Computed values

compound & symmetry & experiment & functional & formation enthalpy [eV per atom] \\
\hline
ZrSn$_{2}$O$_{6}$ & P4$_{2}$/mnm & - & r2SCAN & -2.45 \\
CsHTe & P4/nmm & - & HSE06 & -0.61 \\
HfRhBi & F$\bar{4}$3m & - & r²SCAN+rVV10 & -0.74 \\
MnPdO$_{4}$ & P2/c & - & r²SCAN+U & -1.16 \\
Cs6PtBi2 & R-3m & - & r2SCAN & -0.38 \\
TiNb2Ga & Ama2 & - & r2SCAN & -0.28 \\
Sc$_{2}$SbTe & P4/mmm & - & r²SCAN+rVV10 & -1.25 \\
BiSbPo & P3m1 & - & r²SCAN+rVV10 & -0.03 \\
Ni$_{5}$O$_{6}$ & C2/m & - & r²SCAN+U & -1.06 \\
Al$_{6}$As$_{4}$O$_{15}$ & P$\bar{1}$ & - & r2SCAN & -2.47 \\
Cu2GaAlO4 & P-3m1 & - & r²SCAN+U & -1.98 \\
RbCo$_{2}$As$_{2}$ & I4/mmm & - & r2SCAN & -0.37 \\
ZrRuRhAl & F$\bar{4}$3m & - & r2SCAN & -0.96 \\
Ni$_{2}$MnSeS$_{2}$ & P6$_{3}$/mmc & - & r2SCAN & -0.62 \\
B2 ScRh & Pm$\bar{3}$m & formation enthalpy -189 kJ/mol & r2SCAN & -1.07 \\
Sc$_{3}$B$_{4}$O & Imm2 & - & r2SCAN & -1.25 \\
Sc$_{9}$Ti$_{4}$N$_{14}$ & P$\bar{1}$ & - & r2SCAN & -2.02 \\
Na2IrTaO6 & P21/c & - & r2SCAN & -2.02 \\
Sr$_{2}$Br$_{3}$F$_{13}$ & P$\bar{1}$ & - & PBE0 & -1.92 \\
YCu2O4 & I41/a & - & r²SCAN+U & -1.93 \\
CaCu$_{3}$Ti$_{4}$O$_{12}$ (CCTO) & Im$\bar{3}$ & - & r²SCAN+U & -2.59 \\
BiNi$_{2}$Au$_{5}$O$_{12}$ & Cm & - & r²SCAN+U & -0.43 \\
InAlTe2ICl & P3m1 & - & r²SCAN+rVV10 & -0.79 \\
LuScBr$_{4}$Cl$_{2}$ & C2/m & - & r²SCAN+rVV10 & -2.16 \\